First-principles data

orthorhombic silicon disulfide (space group Ibam, No. 72), -1.5% strain applied along the [010] axis
functional: PET-MAD-S 1.6+D3(BJ) (machine-learned potential)
atomic volume: 24.6 Å3/atom
observed: unstrained SiS2 (Ibam): volume = 24.96 Å³/atom (diffraction)

TaNbO5 (space group P2/m)
functional: DFT (PBEsol)
formation energy per atom: -2.72 eV atom⁻¹

L11 PtAg
functional: MACE-MPA-0 (machine-learned potential)
formation energy per atom: -0.05 eV atom⁻¹

ZrPtS4 (space group P2/m, No. 10), under uniaxial strain of +3% in the [001] direction, other dimensions fixed
functional: PBE+D3(BJ)
remark: without LO-TO splitting
maximum zone-center phonon frequency (no LO-TO splitting): 330 cm⁻¹

Ni3HgO4 (space group Pm-3n, No. 223)
functional: DFT (PBE)
B0: 179 GPa

EuRh2As2 (space group I4/mmm, No. 139), same cell size and shape as EuFe2As2
functional: PW91
remark: doubtful
electronic DOS in a window of about ±0.2 eV centered on the Fermi energy: 0.775 states/eV per atom
spin polarisation of the electronic states near the Fermi level: 23.37 %

B2 YRh (space group Pm-3m, No. 221), -2.25% strain applied along the [001] axis
functional: DFT (PBEsol)
density ρ: 8.278 g/cm3
mean nearest-neighbour distance: 2.924 Å
shortest Y nearest-neighbour distance: 2.924 Å
first-shell Y bond distance (max.): 2.924 Å
average transverse strain: 0.892 %

In4Se3S (space group P3m1, No. 156)
functional: HSE06@PBE
computed energy gap: 1.16 eV